At the DFT (r2SCAN) level, monoclinic ordered Mg$_{0.125}$Cd$_{0.25}$Zn$_{0.625}$O (space group Pm, no. 6) shows a direction-averaged hole mass m$_{h}$ (harmonic mean) of 0.562 m0 and an energy relative to the composition-weighted average of Mg$_{3}$Zn$_{5}$O$_{8}$ and Cd$_{3}$Zn$_{5}$O$_{8}$ in their Pm forms of -6.990 meV atom⁻¹.
According to DFT (r2SCAN), monoclinic ordered Sc$_{0.75}$In$_{0.25}$N (space group C2/c, no. 15) has a cell volume per atom of 11.8 Å³/atom.
At the DD-RSH-CAM level, the neutral Se vacancy ($\mathrm{V_{Se}}$) in hexagonal MoSeTe (space group P6$_{3}$mc, no. 186) (cell size N$_{atoms}$ = 24) shows a calculated widest DOS gap near the Fermi level E$_{F}$ of 0.348 eV and a calculated E$_{LUMO}$ − E$_{HOMO}$ of 0.348 eV.
According to LAK, rhombohedral SnCd$_{2}$Pb$_{2}$Se$_{5}$ (space group R$\bar{3}$m, no. 166) has a calculated minimum direct band gap of 1.108 eV.
According to DFT-PBEsol, a (001) slab of monoclinic GaAgOS (space group P2$_{1}$/c, no. 14) (11.6-Å-thick slab) has a VBM depth below vacuum of 6.11 eV.
According to SOGGA, a neutral In-on-Ni antisite (next to 8 In and 3 Ni) in Ni5AgIn9 (space group P31m) (30-atom cell, from the pure elements) (remark: doubtful: it includes the strain energy of another functional's geometry) has a defect formation energy of 1.47 eV.
According to DFT (r2SCAN), tetragonal Tl$_{2}$PdBr$_{2}$Cl$_{4}$ (space group I4/mmm, no. 139) has a cell volume per atom of 27.6 Å³/atom.
According to PBEsol+DMFT, a (110) slab of tetragonal Cu$_{4}$MnSc$_{5}$ (space group P4/mmm, no. 123) (4.5-Å-thick slab) has a largest local d moment surviving at long times in the paramagnet of 3.037 μ_B and an instantaneous d-shell moment (maximum over sites) of 3.303 μ_B.
According to DFT (r2SCAN), tetragonal RhCaGe$_{3}$ (space group I4mm, no. 107) has a density of states N(E) averaged over approximately E$_{F}$ ± 0.4 eV of 0.355 states/eV per atom.
At the DFT-PBEsol level, cubic V$_{4}$SbSe$_{8}$ (space group F$\bar{4}$3m, no. 216) shows a bulk modulus B of 61 GPa.
At the PET-OMat-S (machine-learned potential) level, La3CoGa3Sn2 (space group P-62m) shows an arithmetic mean of the Voigt and Reuss shear moduli of 31.26 GPa, a Hill Young's modulus E$_{H}$ of 80.09 GPa, an elastic stiffness coefficient c$_{11}$ of 82.07 GPa, an elastic stiffness coefficient c$_{12}$ of 43.10 GPa, an elastic stiffness coefficient c$_{13}$ of 47.84 GPa and an elastic stiffness coefficient c$_{33}$ of 115.5 GPa.
At the r²SCAN+D3(BJ) level, the neutral Pt vacancy ($\mathrm{V_{Pt}}$) (site 4 of 4) in trigonal ordered PtS$_{0.75}$Te$_{1.25}$ (space group P3m1, no. 156) (36-atom cell, chemical potentials of the pure elements) shows a defect formation energy of 3.14 eV.
According to DFT (r2SCAN), cubic MnCr$_{2}$Ti (space group F$\bar{4}$3m, no. 216) has a cell length a of 5.775 Å.
According to PET-MAD-S 1.6 (machine-learned potential), Te-site I ($\mathrm{I_{Te}}$) in hexagonal ZrTe (space group P$\bar{6}$m2, no. 187) (on 1 of 18 sublattice sites) has a substitution energy E$_{sub}$ of 1.48 eV.
According to DFT (r2SCAN), Rh substituting for Pt in orthorhombic PtSi (space group Pnma) (6.25% Rh) has a cell length a of 5.589 Å, a length of lattice vector b of 3.598 Å, a c of 5.961 Å, an average bond length at the dopant site (10 nearest neighbors) of 2.643 Å and a relative change in volume per atom of -0.625 %.
According to hybrid DFT (HSE06), O-site Ge ($\mathrm{Ge_{O}}$) in rhombohedral SnCdO$_{3}$ (on 1 of 24 sublattice sites) has a calculated widest DOS gap near the Fermi level E$_{F}$ of 1.965 eV and a calculated E$_{LUMO}$ − E$_{HOMO}$ of 0.557 eV. In the lab, undoped SnCdO3 (ilmenite, R-3) shows a band gap of 3.07 eV.
At the r²SCAN+SOC level, a (001) slab of tetragonal Zr$_{4}$HfC$_{4}$ (space group I4/m, no. 87) (9.3-Å-thick slab) (remark: doubtful: it includes the strain energy of another functional's geometry) shows a surface energy of 1.74 J/m2.
At the r²SCAN+SOC level, neutral H at an interstitial site ($\mathrm{H_{i}}$) in rhombohedral Ag$_{3}$Cs$_{3}$P$_{2}$ (space group R$\bar{3}$m, no. 166) (32-atom cell, chemical potentials of the pure elements) (remark: doubtful: it includes the strain energy of another functional's geometry) shows a defect formation energy of 1.21 eV.
At the SevenNet-l3i5 (machine-learned potential) level, a (10$\bar{1}$0) slab of hexagonal Bi$_{2}$ZnSc$_{6}$ (space group P$\bar{6}$2m, no. 189) (13.5-Å-thick slab) shows a surface energy of 0.65 J/m2.
According to DFT (r2SCAN), P-site S ($\mathrm{S_{P}}$) in cubic Ti$_{4}$P$_{3}$ (space group I$\bar{4}$3d, no. 220) (on 1 of 12 sublattice sites) has a cell length a of 7.409 Å, an average bond length at the dopant site (8 nearest neighbors) of 2.589 Å and a relative change in volume per atom of -0.112 %.
At the DFT (r2SCAN) level, tetragonal MgNaSb (space group P4/nmm, no. 129) shows a cell length a of 4.639 Å and a c of 7.641 Å. Experimentally, MgNaSb (P4/nmm) has a = 4.653 Å.
At the vdW-DF3-opt1 level, Y2Nb2C3 (space group P-1) shows a density of states N(E) averaged over approximately E$_{F}$ ± 0.4 eV of 0.483 states/eV per atom.
At the DFT-PBEsol level, triclinic WK$_{2}$O$_{3}$S (space group P$\bar{1}$, no. 2) shows a calculated widest DOS gap near the Fermi level E$_{F}$ of 3.442 eV and a calculated E$_{LUMO}$ − E$_{HOMO}$ of 3.442 eV.
At the EAM (force field) level, Pt7Au2 (space group P-31m) shows a cell volume per atom of 15.5 Å³/atom.
According to DFT-PBEsol, the (11-20) surface of Mn2Fe2Co (space group R3m) (7.3 Å film) (remark: doubtful) has a magnetization M of 0.71 μB per atom.
At the BLYP level, a (110) slab of tetragonal Ni$_{2}$V$_{3}$ (space group I4/mmm, no. 139) (7.0-Å-thick slab) shows a work function Φ of 3.50 eV.
At the DFT-PBEsol level, neutral antisite Sc on the Pd sublattice ($\mathrm{Sc_{Pd}}$) (site 4 of 5) in tetragonal Pd$_{12}$Sc$_{3}$Sb (space group P4/mmm, no. 123) (cell size N$_{atoms}$ = 32) shows a density of states N(E) averaged over approximately E$_{F}$ ± 0.4 eV of 0.331 states/eV per atom.
At the hybrid DFT (HSE06) level, a (001) slab of orthorhombic Mg$_{2}$GeO$_{4}$ (space group Fddd, no. 70) (5.4-Å-thick slab) shows an electron affinity (EA) of 3.12 eV.
According to DFT (r2SCAN), Sr-site Ru ($\mathrm{Ru_{Sr}}$) in tetragonal perovskite HfSrO$_{3}$ (on 1 of 6 sublattice sites) has a net spin magnetisation per cell of 4.001 μ_B and a maximum spin magnetic moment on a single atom of 3.337 μ_B.
According to DFT (r2SCAN), trigonal AgYS$_{2}$ (space group P3m1, no. 156) has a cell length a of 4.033 Å and a c of 6.634 Å.
At the rVV10 level, a neutral Sn vacancy in Hf6MnSn2 (space group P-62m) (27-atom cell, from the pure elements) (remark: doubtful: it includes the strain energy of another functional's geometry) shows a defect formation energy of 2.97 eV.
According to optB88-vdW, neutral H at an interstitial site ($\mathrm{H_{i}}$) in triclinic FeMgPO$_{5}$ (space group P1, no. 1) (cell size N$_{atoms}$ = 32) (remark: doubtful) has a net spin magnetisation per cell of 0.172 μ_B and a maximum spin magnetic moment on a single atom of 3.712 μ_B.